DFT results

NaInO2 (sodium indium oxide) (space group #166)
functional: PBEsol
density: 4.642 g/cm³
mean distance to the nearest neighbour: 2.137 Å
lattice constant a: 3.303 Å
lattice constant c: 19.29 Å
mean distance from the Na site to its 2 nearest neighbours: 2.115 Å

ordered AlP0.75As0.25 (space group #6), -1.5% (100) biaxial strain
functional: PBEsol
volume: 20.6 Å³ per atom

ordered GeS0.25Se0.5Te0.25 (space group #6), +2.25% (001) biaxial strain
functional: rVV10
energy relative to the unstrained cell: 5.876 meV/atom
mean in-plane stress, positive in tension: 1.535 GPa

CdZnGe4O10 (space group Amm2), -2.4% biaxial strain in the (001) plane
functional: r²SCAN
remark: doubtful
hole mass (harmonic mean over directions): 1.278 m_e

Pb4C3Ge (space group #156)
functional: LDA
volume: 20.5 Å³ per atom

NiZrGe2Si2 (space group #5)
functional: PBE
density of states within about 0.2 eV of the Fermi level: 0.505 states/eV per atom

Te2MoO9 (space group #65)
functional: MACE-MPA-0 (machine-learned potential)
lowest optical phonon at the zone centre (negative if imaginary): -265.6 cm⁻¹

Te (space group #221), under biaxial strain of -3.6% in the (001) plane, other dimensions fixed
functional: PBE
remark: doubtful
density of states at the Fermi level: 0.533 states/eV per atom
energy relative to the unstrained cell: 41.73 meV/atom

ZrN (space group P63/mmc), +1% uniaxial strain along [0001], other dimensions held
functional: AM05
remark: doubtful
mean Fermi velocity: 4.723 10⁵ m/s

Sc2AlN3 (scandium aluminum nitride) (space group #12)
functional: PET-OMat-S (machine-learned potential)
shear modulus (Hill average): 146.6 GPa
Young's modulus (Hill average): 356.4 GPa

Mn3SeO6 (space group #146)
functional: PET-OMat-S (machine-learned potential)
remark: without LO-TO splitting
highest zone-center phonon frequency: 535 cm⁻¹

Ti2NbMoSi4 (titanium niobium molybdenum silicide) (space group #25)
functional: PBE
density: 5.461 g/cm³
mean distance to the nearest neighbour: 2.613 Å

Bi-Pd compound BiPd (space group #194), uniaxial strain ε = +2.4% along [1-100]
functional: RPBE
density of states within about 0.2 eV of the Fermi level: 0.491 states/eV per atom
mean Fermi velocity: 8.401 10⁵ m/s

Sr-Pd-Pb compound Sr4PdPb (space group #31)
functional: PBE
density of states within about 0.4 eV of the Fermi level: 0.597 states/eV per atom

HfSn3Se8 (hafnium tin selenide) (space group #65), P = 2 GPa
functional: PBEsol
remark: doubtful: the average over energy may be far from the value at the Fermi level itself, and can even change the other way
density of states within about 0.4 eV of the Fermi level: 0.355 states/eV per atom

GeSb2SeTe3, sheet, +2.4% uniaxial strain in its plane, at right angles to a shortest lattice vector
functional: PBE
remark: doubtful
ionization potential: 5.81 eV

Ti2NbN3 (titanium niobium nitride) (space group #139), -1.2% (001) biaxial strain
functional: PET-MAD-S 1.6 (machine-learned potential)
volume: 9.8 Å³ per atom

Nb4Ta2CN2 (space group #5), uniaxial strain ε = -0.5% along [001]
functional: PBEsol
calculated band gap: 0.00 eV

Cd2SnZnO4 (cadmium tin zinc oxide) (space group #6)
functional: r²SCAN+D3(BJ)
lattice constant a: 5.810 Å
lattice constant b: 3.420 Å
lattice constant c: 5.912 Å
density: 6.694 g/cm³
mean distance to the nearest neighbour: 2.048 Å
β of the conventional cell: 92.97 °

Fe-Co compound Fe5Co3 (space group #229), +3% (111) biaxial strain
functional: PBEsol
remark: doubtful
energy relative to the unstrained cell: 26.39 meV/atom

CrTe2 (chromium telluride), 2D sheet, uniaxial strain of +1.6% parallel to the shortest primitive vector, no Poisson relaxation
functional: PBEsol
density of states within about 0.2 eV of the Fermi level: 0.630 states/eV per atom
spin polarisation near the Fermi level: 70.62 %
largest spin moment on one atom: 2.470 μB
energy relative to the unstrained cell: 1.043 meV/atom
uniaxial stress, positive in tension: 0.754 N/m

ordered CdSe0.375Te0.625 (space group #6), Pm chemical order, 54% hetero-pairs
functional: MACE-MPA-0 (machine-learned potential)
formation energy: -0.53 eV per atom

LiAlHf2O6 (lithium aluminum hafnium oxide) (space group #123)
functional: SCAN
remark: doubtful: it includes the strain energy of another functional's geometry
formation energy: -2.63 eV per atom

Ga4C (gallium carbide) (space group #166), -1% (0001) biaxial strain
functional: r²SCAN
density of states within about 0.4 eV of the Fermi level: 0.191 states/eV per atom
energy relative to the unstrained cell: 1.586 meV/atom
mean in-plane stress, positive in tension: -1.371 GPa

Eu2Y6Ir5C12 (europium yttrium iridium carbide) (space group #12)
functional: PBE+U
largest spin moment on one atom: 6.710 μB

ordered Hf0.25Zr0.5Ti0.25O2 (space group #115)
functional: PBE
volume: 11.1 Å³ per atom

BP (space group #187), +1% (0001) biaxial strain
functional: GFN1-xTB (tight binding)
remark: without LO-TO splitting
highest zone-center phonon frequency: 876 cm⁻¹
observed: unstrained BP (zinc blende, F-43m): highest zone-centre phonon 794 cm⁻¹ (300 K, Raman scattering)

LaScO3 (lanthanum scandium oxide) (space group #167)
functional: GW (G0W0 from PBE)
calculated smallest direct gap: 6.155 eV
observed: LaScO3 (Pnma): band gap 6.0 eV (onset of optical conductivity)

zinc-blende GaN (space group F-43m)
functional: HSE03
calculated smallest direct gap: 2.815 eV
observed: band gap 3.28 eV (zincblende, 0 K)

Ta5NbC6 (space group Pmmm), -3% biaxial strain in the (001) plane
functional: CHGNet 0.3.0 (machine-learned potential)
energy relative to the unstrained cell: 18.23 meV/atom
mean in-plane stress, positive in tension: -9.340 GPa

WMo2SnTe8, sheet, +1.5% uniaxial strain in its plane, at right angles to a shortest lattice vector
functional: rev-vdW-DF2
density of states within about 0.2 eV of the Fermi level: 0.494 states/eV per atom

MgBeO2 (magnesium beryllium oxide) (space group #156), uniaxial strain ε = +0.5% along [1-100]
functional: PBEsol
static dielectric constant: 10.7